- D022 TiAl3 (I4/mmm), +0.75% biaxial strain in the (001) plane: SevenNet-l3i5 (machine-learned potential) cell volume per atom 16.0 Å^3/atom
- rhombohedral ordered In$_{0.5}$Ga$_{0.5}$N (R3m, no. 160): PET-OMat-S (machine-learned potential) cell volume per atom 13.9 Å^3/atom
- antifluorite lithium telluride (Fm$\bar{3}$m, no. 225), at 1.5 GPa: WC cell volume per atom 21.8 Å^3/atom; vs experimental value: Li2Te (Fm-3m) at ambient pressure: volume 22.93 Å³/atom (diffraction)
- rhombohedral CaCN$_2$ (calcium cyanamide) (R$\bar{3}$m, no. 166): LDA cell volume per atom 13.8 Å^3/atom; vs experimental value: volume 14.54 Å³/atom (diffraction)
- rock salt zirconium carbide: PBE cell volume per atom 13.0 Å^3/atom; vs experimental value: volume 12.98 Å³/atom (298 K, diffraction)
- rutile-type ruthenium(IV) oxide, at 3 GPa: optB88-vdW cell volume per atom 10.6 Å^3/atom; vs experimental value: RuO2 (P42/mnm) at ambient pressure: volume 10.46 Å³/atom (diffraction)
- lonsdaleite silicon: Tersoff (force field) cell volume per atom 20.0 Å^3/atom; vs experimental value: Si (Fd-3m): volume 20.02 Å³/atom (300 K, diffraction)
- zinc blende indium phosphide (F$\bar{4}$3m, no. 216), -0.75% biaxial strain in the (111) plane: PET-OMAD-S (machine-learned potential) cell volume per atom 25.1 Å^3/atom; vs experimental value: unstrained InP (F-43m): volume 25.41 Å³/atom (diffraction)
- tetragonal LiPN$_2$ (I$\bar{4}$2d, no. 122), +1% uniaxial strain along [100]: AM05 cell volume per atom 9.4 Å^3/atom; vs experimental value: unstrained LiPN2 (I-42d): volume 9.31 Å³/atom (diffraction)
- C15 YIr2 (Fd-3m): PBEsol cell volume per atom 17.5 Å^3/atom; vs experimental value: volume 17.58 Å³/atom (diffraction)
- half-Heusler MgPdSb (F$\bar{4}$3m, no. 216): PET-OMAD-S (machine-learned potential) cell volume per atom 20.5 Å^3/atom
- cubic ZrPtSi (F$\bar{4}$3m, no. 216): PET-OMAD-S (machine-learned potential) cell volume per atom 18.7 Å^3/atom; vs experimental value: ZrPtSi (Pnma): volume 16.17 Å³/atom (295 K, diffraction)
- Pd (Fm-3m): PBE cell volume per atom 15.3 Å^3/atom; vs experimental value: volume 14.75 Å³/atom (diffraction)
- moissanite-6H (silicon carbide), +2.4% biaxial strain in the (11-20) plane: PET-OMAD-S+D3(BJ) (machine-learned potential) cell volume per atom 10.6 Å^3/atom; vs experimental value: unstrained SiC (6-layer polytype, P63mc): volume 10.36 Å³/atom (diffraction)
- Rb2PdF6 (Fm-3m): PET-MAD-S 1.6 (machine-learned potential) cell volume per atom 17.2 Å^3/atom; vs experimental value: volume 17.48 Å³/atom (diffraction)
- tetragonal La$_2$Bi (I4/mmm, no. 139): PBEsol cell volume per atom 32.7 Å^3/atom
- antifluorite Na2Se (Fm-3m): r2SCAN cell volume per atom 26.1 Å^3/atom; vs experimental value: volume 26.31 Å³/atom (diffraction)
- L10 titanium aluminide: r2SCAN cell volume per atom 16.1 Å^3/atom
- M'-type yttrium tantalate: LDA cell volume per atom 11.7 Å^3/atom; vs experimental value: volume 12.22 Å³/atom (diffraction)
- hcp Re (P63/mmc), -2.4% biaxial strain in the (0001) plane: PET-MAD-S 1.6 (machine-learned potential) cell volume per atom 14.2 Å^3/atom; vs experimental value: unstrained Re (P63/mmc): volume 14.71 Å³/atom (diffraction)
- hexagonal hafnium diboride, at 7.5 GPa: PET-MAD-S 1.6 (machine-learned potential) cell volume per atom 9.4 Å^3/atom; vs experimental value: HfB2 (P6/mmm) at ambient pressure: volume 9.90 Å³/atom (diffraction)
- trigonal BeZnS$_2$ (P3m1, no. 156), -1.5% biaxial strain in the (0001) plane: PBEsol cell volume per atom 16.3 Å^3/atom
- ZnTe (F-43m), at 2 GPa: PET-OMAD-S (machine-learned potential) cell volume per atom 27.0 Å^3/atom; vs experimental value: ZnTe (F-43m) at ambient pressure: volume 28.22 Å³/atom (diffraction)
- tetragonal TiNbC$_2$ (I4$_1$/amd, no. 141): PET-OMAD-S (machine-learned potential) cell volume per atom 10.5 Å^3/atom
- tetragonal InAl$_2$N$_3$ (I$\bar{4}$m2, no. 119): PBEsol cell volume per atom 12.0 Å^3/atom
- rock salt scandium nitride (Fm$\bar{3}$m, no. 225): PET-OMAD-S (machine-learned potential) cell volume per atom 11.1 Å^3/atom; vs experimental value: volume 11.46 Å³/atom (diffraction)
- tetragonal Ga$_2$AsN (P$\bar{4}$m2, no. 115): LDA cell volume per atom 16.3 Å^3/atom
- 1T-SnSSe, +1% biaxial strain in the (0001) plane: r²SCAN+D3(BJ) cell volume per atom 24.9 Å^3/atom
- L12 ScAl3 (Pm-3m), +1.6% biaxial strain in the (111) plane: PBEsol cell volume per atom 17.3 Å^3/atom
- rock salt lead selenide (Fm$\bar{3}$m, no. 225), at 2 GPa: GFN1-xTB (tight binding) cell volume per atom 25.5 Å^3/atom; vs experimental value: PbSe (Fm-3m) at ambient pressure: volume 28.67 Å³/atom (298 K, diffraction)
- w-BN (P63mc), at 8 GPa: PET-OMAD-S (machine-learned potential) cell volume per atom 5.8 Å^3/atom; vs experimental value: BN (F-43m) at ambient pressure: volume 5.91 Å³/atom (diffraction)
- NiOs3Al4 (Im-3m): PET-OMAD-S (machine-learned potential) cell volume per atom 13.1 Å^3/atom